Calculated properties

tetragonal CoNNi₂Pd (P4/mmm) | hybrid DFT (HSE06) (remark: not the ground state) | largest single-site spin moment (m_max) 2.435 Bohr magnetons
monoclinic ordered AgGe₂Sb₂.₅As₀.₅ (Cm) | hybrid DFT (HSE06) | ΔEf 0.08 eV/atom
Cr2Pt3 (I4/mmm), on the lattice of V2Pt3 | DFT-PBEsol | density of states N(E) averaged over approximately EF ± 0.2 eV 1.014 states/eV per atom | spin polarization near EF 12.37 % | largest single-site spin moment (m_max) 0.475 Bohr magnetons
rhombohedral Ge₃MgS₂Se₂ (R3̄m) | DFT-PBEsol (remark: doubtful) | electron effective mass m* 0.19 m_0
triclinic ordered WOI₀.₅Br₁.₅ (P1) | hybrid DFT (HSE06) (remark: doubtful: it includes the strain energy of another functional's geometry) | ΔEf -1.00 eV/atom
BaPb3Se4 (Cmmm) | DFT (r2SCAN) (remark: doubtful) | electron effective mass m* 0.17 m_0
orthorhombic ScW₅ (Cmmm) | DFT-PBEsol | K0 250 GPa
tetragonal MgSnZr₂ (I4/mmm) | MACE-MPA-0 (machine-learned potential) | ΔEf -0.32 eV/atom
Mg2Cd2SeS3 (P1) | optPBE-vdW | ΔEf -1.05 eV/atom
Sr3N2 (P-3m1) | hybrid DFT (HSE06) | wavenumber of the lowest-lying optical phonon at the Brillouin zone centre (negative if imaginary) 65.00 cm-1
tetragonal TaTiW₃ (I4mm) | hybrid DFT (HSE06) (remark: doubtful: it includes the strain energy of another functional's geometry) | ΔEf -0.01 eV/atom
2H-silicon carbide, (112̄0)-plane biaxial strain: +2.4% | r²SCAN+D4 | calculated direct gap Eg,dir 4.447 eV; vs measured: unstrained SiC (3C, F-43m): smallest direct gap = 6.0 eV (298 K)
cubic titanium (Pm3̄n) | hybrid DFT (HSE06) | calculated VBM–CBM gap 0.00 eV; vs measured: Ti (P63/mmc): band gap = 0 eV (a metal, no gap)
tetragonal Cl₄Cs₂RbTl (I4/mmm), -1% uniaxial strain parallel to [001] | PBEsol+D3(BJ) | strain energy Es 0.616 meV per atom | tension-positive uniaxial stress -0.554 GPa
BaMgAg2Al2 (P-3m1) | r²SCAN+SOC | V/N 24.1 A^3/atom
tetragonal ordered Zr₂In₀.₅Ga₀.₅ (I422) | hybrid DFT (HSE06) | calculated VBM–CBM gap 0.00 eV